CoMn₂Pb₃ (Cmmm, no. 65), keeping the Mn₂CoSn₃ lattice | TASK | magnetic moment per atom 1.40 μB per atom
Pb₃Ti₅ (P6₃/mcm, no. 193), +2.4% strain along the [0001] axis, no transverse cell relaxation | mBEEF | electronic density of states near the Fermi level (within about 0.4 eV) 0.982 states/eV per atom
C₇H₃ClN₂O₂ (P-1, no. 2), under an applied pressure of 6 GPa | r2SCAN+D3(BJ)-ATM | me* 3.44 m₀
WMoSi3C5 (R3m) | HSE06 (remark: doubtful: it includes the strain energy of another functional's geometry) | enthalpy of formation 0.24 eV per atom
CrNb₅ (Cmmm, no. 65), +2% equibiaxial strain in (001), other strain components zero | r2SCAN | mean distance to the closest neighbouring atom 2.711 Å | distance from niobium to the closest atom in its first coordination shell 2.653 Å | largest Nb–ligand distance in the first coordination shell 3.531 Å
Te (C2/c, no. 15) | r2SCAN+D3(BJ) | atomic volume 39.1 Å³/atom [measured: Te (P3121): volume 33.94 Å³/atom (diffraction)]
hcp Cd (P63/mmc), at 3 GPa | rSCAN (remark: doubtful) | Fermi velocity averaged over the Fermi surface 12.68 10⁵ m/s
Pd₃Sc₂Y (P4/mmm, no. 123) | HSE06 (remark: doubtful: it includes the strain energy of another functional's geometry) | enthalpy of formation -1.03 eV per atom
Al₇Ir₅ (P3m1, no. 156), keeping the Ir₅Co₇ lattice | r2SCAN | calculated energy band gap 0.00 eV
Y3TiAl2O9 (P-3m1), on the lattice of La3TiAl2O9 | PBEsol | magnetic moment per atom 0.04 μB per atom
As₂CuLaNaNi (P-6m2, no. 187) | PBEsol | electronic density of states near the Fermi level (within about 0.4 eV) 0.528 states/eV per atom
A-type O₃Y₂ (P-3m1, no. 164), -1% [11-20] uniaxial strain | GLLB-SC | me* 0.88 m₀
Fe₉O₁₀ (P-1, no. 2) | r2SCAN (remark: not the ground state) | magnetic moment per atom 2.00 μB per atom
RbAuF4 (P4/mmm), on the lattice of CsAuF4 | LDA | calculated energy band gap 0.00 eV
inverse Heusler CoFe₂Si, under biaxial strain of +2% in the (001) plane | PBEsol | electronic density of states near the Fermi level (within about 0.2 eV) 0.409 states/eV per atom | Fermi velocity averaged over the Fermi surface 4.032 10⁵ m/s | spin polarisation of the electronic states near the Fermi level 34.04 % | largest local magnetic moment (spin contribution) 2.595 μ_B | magnetocrystalline anisotropy energy E_MCA (positive favors an easy axis) -0.013 meV atom⁻¹ | uniaxial magnetocrystalline anisotropy constant Ku (positive for easy axis) -0.197 MJ/m³
ReS₄Ti, two-dimensional (2D) nanosheet | r2SCAN (remark: doubtful) | a-axis length 3.199 Å
Cl₄Li₂Mn (I-42m, no. 121) | PBEsol+SOC | magnetic moment per atom 0.71 μB per atom
CdGeO₈Zn₅ (Immm, no. 71) | WC (remark: doubtful: it includes the strain energy of another functional's geometry) | enthalpy of formation -1.36 eV per atom
Ag₂Co₂In₃Sb₃ (P3m1, no. 156), -1.2% [1-100] uniaxial strain | HSE06 | calculated energy band gap 0.00 eV
CuPPt₅ (P4/mmm, no. 123), under biaxial strain of +1.5% in the (001) plane | PBEsol | electronic density of states near the Fermi level (within about 0.2 eV) 0.821 states/eV per atom | total energy per atom referenced to zero strain 6.621 meV atom⁻¹ | average in-plane normal stress (+ tensile, − compressive) 4.681 GPa
CdZnTe2 (Pna21), -3.6% uniaxial strain along [001] | BLYP+D3(BJ) | me* 0.07 m₀
Mn₂N (Pnnm, no. 58), under biaxial strain of +1% in the (001) plane | WC | magnetic moment per atom 1.46 μB per atom
RhCo7 (P-6m2) | PBEsol+DMFT | largest long-lived d-shell local moment in the paramagnetic state 0.822 μ_B | max. instantaneous d moment 1.638 μ_B | effective mass enhancement 2.141
O₈Pt₃ (R-3, no. 148), under biaxial strain of +2% in the (0001) plane | PBEsol | electronic density of states near the Fermi level (within about 0.4 eV) 0.672 states/eV per atom | total energy per atom referenced to zero strain 5.923 meV atom⁻¹ | average in-plane normal stress (+ tensile, − compressive) 4.557 GPa
CoIrSi₂Sr₂ (P-4m2, no. 115) | PBEsol | atomic volume 22.8 Å³/atom
HfTaTeSSe2 (C2/m) | r2SCAN+D3(BJ) | atomic volume 24.5 Å³/atom
NbIrGe (P-42m) | PET-OMat-S (machine-learned potential) (remark: without LO-TO splitting) | maximum zone-center phonon frequency (no LO-TO splitting) 284 cm^-1
Co₅TaZn₄ (P4/mmm, no. 123) | HSE06 (remark: doubtful: the cell isn't fully relaxed) | magnetic moment per atom 0.90 μB per atom
ScTe (P6₃/mmc, no. 194), under biaxial strain of +0.75% in the (10-10) plane | r2SCAN | atomic volume 25.6 Å³/atom [measured: unstrained ScTe (P63/mmc): volume 24.71 Å³/atom (293 K, diffraction)]
CaHMnP (P6₃mc, no. 186) | WC (remark: not the ground state; doubtful: it includes the strain energy of another functional's geometry) | enthalpy of formation -0.58 eV per atom
Mn₆N (P-31m, no. 162) | SevenNet-l3i5 (machine-learned potential) | C44 63.03 GPa | ν (Hill average) 0.238 | speed of sound (longitudinal, polycrystalline) 5.160 km/s | transverse acoustic velocity vT in polycrystalline form 3.027 km/s | Debye temperature from elastic constants 456.3 K
AgCs₄Li₃Te₈Ti₂ (C2, no. 5), under biaxial strain of +2% in the (001) plane | PBEsol | harmonic mean of the directional hole effective masses 0.701 m₀ | total energy per atom referenced to zero strain 2.298 meV atom⁻¹ | average in-plane normal stress (+ tensile, − compressive) 0.549 GPa